DFT results

| Compound | Symmetry | Case | Functional | Remark | Result | experimental value |
|---|---|---|---|---|---|---|
| Y$_{5}$Bi$_{4}$S (yttrium bismuth sulfide) | I4/m | (001) face, film 6.1 angstroms in thickness | DFT-HSE06 | - | theoretical band-gap energy 0.00 eV | - |
| SrMgZn$_{2}$Si$_{2}$ (strontium magnesium zinc silicide) | P$\bar{3}$m1 | (11$\bar{2}$0) face, film 4.2 angstroms in thickness | WC | doubtful: the gap is so narrow that the bands may be crossed or inverted | theoretical smallest valence-to-conduction band gap at the same k-point 0.069 eV | - |
| In2Ga5PAs6 | R3m | neutral O interstitial, 42-atom cell, from the pure elements | r2SCAN+D3(BJ)-ATM | doubtful: it includes the strain energy of another functional's geometry | formation energy -1.19 eV | - |
| Sc$_{3}$Ga intermetallic | Pm$\bar{3}$m | substitutional Si impurity at the Ga site, 25% Si doping | DFT-r2SCAN | - | cell parameter a 4.356 Å; average distance from the dopant site to its 12 nearest neighbors 3.036 Å; per-atom volume change ΔV/V$_{0}$ -1.355 % | - |
| Sn$_{5}$SSe$_{4}$ | C2/m | - | HLE16 | - | theoretical band-gap energy 0.33 eV | - |
| HfCo$_{5}$ intermetallic | F$\bar{4}$3m | - | HISS | - | electronic DOS in a window of about ±0.4 eV centered on the Fermi energy 0.443 states/eV per atom | - |
| germanium disulfide | Fdd2 | - | DFT-r2SCAN | doubtful: the cells may differ in a second way, such as a distortion that only some of them made, so their differences needn't come from the stated change | cell parameter a 11.19 Å; unit cell dimension c 7.922 Å | a = 11.66, b = 22.34, c = 6.86 Å (diffraction, on the paper's own axes) |
| ZrRhGa intermetallic | Amm2 | - | HSEsol | - | theoretical band-gap energy 0.00 eV | - |
| rock-salt indium monoselenide | Fm$\bar{3}$m | substitutional Lu impurity at the In site, 1/16 substitution | DFT-PBEsol | - | electronic DOS in a window of about ±0.4 eV centered on the Fermi energy 0.417 states/eV per atom | - |
| indium phosphide | P4$_{2}$/mnm | (001) face, film 10.4 angstroms in thickness | HISS | - | theoretical band-gap energy 1.72 eV | bulk InP (cubic (-43m), F-43m): band gap 1.35 eV |
| NbRhNi intermetallic | Amm2 | (010) face, film 7.2 angstroms in thickness | DFT-r2SCAN | - | workfunction 4.25 eV | - |
| WMo$_{2}$VS$_{8}$ (tungsten molybdenum vanadium sulfide) | P3m1 | - | HSE12s | - | maximum local spin moment 1.175 Bohr magnetons | - |
| SrZn$_{2}$ intermetallic | P6/mmm | (10$\bar{1}$1) face, film 14.2 angstroms in thickness | DFT-r2SCAN | - | surface energy σ 0.65 J m-2 | - |
| MgZrAg intermetallic | P4/nmm | - | DFT-r2SCAN | - | cell parameter a 3.327 Å; unit cell dimension c 11.05 Å; density 6.064 g/cm3; mean nearest-neighbor separation 2.891 Å; shortest nearest-neighbor distance 2.828 Å | - |
| B2 nickel monoaluminide | Pm$\bar{3}$m | substitutional Ag impurity at the Al site, 1/16 substitution | DFT-PBEsol | - | electronic DOS in a window of about ±0.4 eV centered on the Fermi energy 0.453 states/eV per atom | - |
| Pd$_{2}$Sn$_{3}$ intermetallic | P6$_{3}$/mmc | (0001) face, film 19.5 angstroms in thickness | WC | - | theoretical band-gap energy 0.00 eV | - |
| UWB$_{4}$ (uranium tungsten boride) | Cmmm | neutral missing U atom, relative to the pure elements, supercell of 24 atoms | DFT (LDA) | doubtful: it includes the strain energy of another functional's geometry | formation energy 4.46 eV | - |
| Ti6Bi2P | P-62m | (10-10) surface, 12.5 Å film | DFT-r2SCAN | - | workfunction 3.97 eV | - |
| Li2Ga2S2TeSe | P1 | - | DFT-HSE06 | - | density 3.810 g/cm3; mean nearest-neighbor separation 2.385 Å; mean separation ⟨d⟩ between tellurium and its 4 closest neighbors 2.664 Å; mean separation ⟨d⟩ between selenium and its 4 closest neighbors 2.508 Å | - |
| Ta$_{3}$Nb$_{3}$W intermetallic | Cm | - | PET-OMAD-S (machine-learned potential) | - | volume 17.3 Å3/atom | - |
| Zr$_{3}$IrNi$_{2}$Zn$_{3}$ intermetallic | P$\bar{6}$2m | substitutional Mn impurity at the Ni site, 1/6 substitution | DFT-HSE06 | doubtful: it includes the strain energy of another functional's geometry | energy of substitution 3.09 eV | - |
| PtSbAs | P2$_{1}$/c | (001) face, film 6.3 angstroms in thickness | DFT-PBEsol | - | workfunction 4.90 eV | - |
| NaAgN$_{2}$O$_{4}$ | Fdd2 | - | DFT-PBEsol | - | volume 14.0 Å3/atom | volume 14.39 Å³/atom (diffraction) |
| TaNb$_{2}$WS$_{8}$ (tantalum niobium tungsten sulfide) | R3m | - | optB88-vdW | - | electronic DOS in a window of about ±0.4 eV centered on the Fermi energy 0.533 states/eV per atom | - |
| β-cristobalite SiO2 | I-42d | Fe substituting for Si, 1 in 8 | DFT-r2SCAN | - | total magnetic moment per cell 4 Bohr magnetons; maximum local spin moment 3.096 Bohr magnetons | - |
| La$_{6}$ZnIn intermetallic | I4/mmm | - | DFT-HSE06 | - | electronic DOS in a window of about ±0.2 eV centered on the Fermi energy 1.036 states/eV per atom | - |
| Cd$_{3}$ZnSe$_{4}$ (cadmium zinc selenide) | P$\bar{4}$3m | neutral missing Se atom, simulation box of 32 atoms | DD-RSH-CAM | - | theoretical maximum bandgap in the neighbourhood of the Fermi energy 2.326 eV; theoretical HOMO-LUMO gap 2.326 eV | - |
| Mg$_{2}$CuAs$_{2}$O$_{8}$ | P$\bar{1}$ | neutral missing Mg atom, simulation box of 26 atoms | DFT-r2SCAN | - | total magnetic moment per cell 0.000 Bohr magnetons; maximum local spin moment 0.000 Bohr magnetons | - |
| Zr$_{4}$CoPt intermetallic | P4/mcc | - | MVS | - | electronic DOS in a window of about ±0.4 eV centered on the Fermi energy 1.080 states/eV per atom | - |
| dititanium nitride | P$\bar{3}$m1 | substitutional C impurity at the N site, 1/9 substitution | SevenNet-l3i5 (machine-learned potential) | - | energy of substitution 1.72 eV | - |
| Cs$_{2}$TlAs (cesium thallium arsenide) | P2$_{1}$/m | (010) face, film 7.5 angstroms in thickness | WC | - | E$_{vac}$ − E$_{CBM}$ 1.78 eV | - |
| Zr$_{3}$TiO$_{8}$ (zirconium titanium oxide) | Cmmm | (100) face, film 10.1 angstroms in thickness | DFT-r2SCAN | - | surface energy σ 1.14 J m-2 | - |